DFT results

## La3Rh9SiB5 in P-6m2
DFT-r2SCAN results
average volume per atom: 14.2 A^3/atom

## (100)-oriented Li6ScGaN4 surface in I2_13
DFT-r2SCAN results
remark: perhaps lowered by a distortion
γ_surf: 1.77 J/m2

## V3WRe in I4mm
DFT-r2SCAN results
average volume per atom: 13.9 A^3/atom

## Cu5S2Cl3 in C2
DFT-PBEsol results
total magnetic moment per atom: 0.00 μB/atom

## monoclinic Li2TiO3
r2SCAN+U results
average volume per atom: 8.8 A^3/atom
experiment: volume 8.86 Å³/atom (diffraction)

## CaRe4BeB3 in P2
DFT-r2SCAN results
total magnetic moment per atom: 0.00 μB/atom

## In5S7 in C2/m
anisotropic Eliashberg theory in r2SCAN results
Tc (anisotropic Eliashberg, r2SCAN, any SOC correction included): 0.0 K

## CdBe4Te5 in I-4m2, temperature: 300
r2SCAN+rVV10 results
LTC in the direction of easiest heat flow at 300 K from the phonon Boltzmann equation at the r2SCAN level: 13.76 W m-1 K-1
κL (avg., isotopically pure, 300 K, r2SCAN-BTE): 11.97 W m-1 K-1
four-phonon scattering fraction for heat-carrying modes at 300 K from the Boltzmann transport equation with r2SCAN: 10.8 %
phonon mean free path at which the normalized cumulative κL reaches 0.5 (BTE with r2SCAN, T = 300 K): 53.8 nm
aa component of the lattice thermal conductivity tensor at 300 K (BTE with r2SCAN force constants): 13.76 W m-1 K-1
κ_lat,b (300 K, BTE, r2SCAN): 13.76 W m-1 K-1

## Cs2SrVO4 in P21/m
r2SCAN+U results
average volume per atom: 21.3 A^3/atom

## CdAu2O4 in I4_1/a, temperature: 300, grain: 50
Boltzmann equation in PET-MAD, on a structure that the potential relaxed and DFT didn't results
average lattice thermal conductivity at 300 K for a grain size of 50 nm (BTE, machine-learning potential): 3.86 W m-1 K-1

## RhGa3 in Cmcm, spin-orbit: if heavy
isotropic Eliashberg theory in r2SCAN results
superconducting transition temperature from isotropic Eliashberg theory: 1.6 K

## PbLaBi3Nb2O11Te in P2_1/m
DFT-r2SCAN results
total magnetic moment per atom: 0.00 μB/atom

## (011)-oriented aragonite-type NdBO3 surface
DFT-r2SCAN results
γ_surf: 1.07 J/m2

## LuWB4 in P6/mmm
DFT-HSE06 results
crystal density: 11.58 g/cm^3
E_hull (compound itself excluded from the hull): 108 meV atom⁻¹

## RbKTa2O6 in Fm-3m
DFT-PBEsol results
heat of formation: -2.70 eV/atom

## Y2O2S in Immm
DFT-r2SCAN results
crystal density: 4.15 g/cm^3
E_hull (compound itself excluded from the hull): 79 meV atom⁻¹
E_coh per atom: 6.81 eV/atom
experiment: Y2O2S (hexagonal, P-3m1): density 4.89 g/cm³

## Nd2MgSnO6 in P2_1/c
DFT-r2SCAN results
average volume per atom: 12.7 A^3/atom

## (100)-oriented Li2GaAlSi2 surface in P-4m2
DFT-r2SCAN results
γ_surf: 0.92 J/m2

## CaGaN in P4/nmm
DFT-r2SCAN results
crystal density: 4.32 g/cm^3
E_hull (compound itself excluded from the hull): -12 meV atom⁻¹
E_coh per atom: 4.10 eV/atom
DOS(EF): 0.14 per eV per atom
experiment: CaGaN (phase not stated): density 4.29 g/cm³ (tetragonal)

## VBNF3 in P312
a learned potential, on a structure that the potential relaxed and DFT didn't results
V_MLIP (MLIP-relaxed geometry, not DFT-relaxed): 11.83 A^3/atom
energy of formation ΔEf from a machine-learned interatomic potential at the geometry optimized with that potential rather than DFT: -2.447 eV/atom
MLIP energy above competing phases (MLIP-relaxed structure, no DFT relaxation): 104 meV atom⁻¹

## Zn5Be4Fe3Si6O24 in P1
r2SCAN+U results
remark: the magnetic order is undecided
total magnetic moment per atom: 0.29 μB/atom

## SiSeS in C2/m
DFT-r2SCAN results
heat of formation: -0.63 eV/atom

## PtGa in P213, (100) surface
DFT-r2SCAN results
γ_surf: 1.15 J/m2

## Ti4C3S in P6_3/mmc
DFT-r2SCAN results
bulk modulus B0: 219 GPa

## Mn5SiB2 in I4/mcm
DFT-r2SCAN results
crystal density: 6.64 g/cm^3
E_hull (compound itself excluded from the hull): 28 meV atom⁻¹
E_coh per atom: 4.50 eV/atom
DOS(EF): 0.52 per eV per atom

## (001)-oriented Cs2Li2HfO4 surface in P4_2/mcm
DFT-r2SCAN results
γ_surf: 0.06 J/m2

## Ba4GeAs4 in P-43n
DFT-HSE06 results
heat of formation: -1.13 eV/atom

## HoRh4B4 in P4_2/nmc
DFT-r2SCAN results
r2SCAN logarithmically averaged phonon energy ħω_log: 17.7 meV
intrinsic London penetration depth calculated with r²SCAN: 74 nm
ξ_clean (r²SCAN): 16 nm
relative width of the superconducting gap distribution on the Fermi surface (r2SCAN functional): 35 %
r2SCAN-calculated λ × mean-squared phonon energy: 860 meV²
thermodynamic critical field μ₀H_c(T = 0 K): 205 mT

## Cs2KTlF6 in Fm-3m
DFT-HSE06 results
valence band complexity factor Nv*K* from HSE06: 13.6
minimum effective mass of holes over all directions at the HSE06 level: 3.17 m_e
maximum effective mass of holes over all directions with the HSE06 hybrid functional: 3.17 m_e
HSE06 minimum direct VB1–VB2 splitting near the VBM: 0.00 eV
assured hole Fermi surface complexity factor (HSE06): 13.6
assured hole density-of-states effective mass (HSE06): 18.05 m_e

## molybdomenite (PbSeO3)
r2SCAN+rVV10 results
bulk modulus B0: 55 GPa

## MgMo2N3 in P6_3/mmc
anisotropic Eliashberg theory in r2SCAN results
anisotropic Migdal–Eliashberg critical temperature Tc calculated with r²SCAN: 6.6 K

## zinc-blende BP
DFT-r2SCAN results
phonon frequency ω of the strongest Raman-active mode with ω > 50 cm⁻¹: 819 cm-1
Raman scattering efficiency of the strongest peak above 50 cm⁻¹: 2685.5 10⁻⁹ per cm and steradian
total Raman scattering efficiency above 50 cm⁻¹ (excluding LO modes): 2685.5 10⁻⁹ per cm and steradian
area fraction of the strongest peak in the Raman spectrum: 100 %
maximum zone-center phonon frequency without the nonanalytic correction: 819 cm-1
experiment: highest zone-centre phonon 794 cm⁻¹ (zinc blende, 300 K, Raman scattering)